formula, method, formation energy [eV atom⁻¹], measured
layered monoclinic germanium(IV) sulfide, r2SCAN+rVV10, -0.39, "formation enthalpy = -0.431 eV per atom (at 298 K, by fluorine bomb calorimetry)"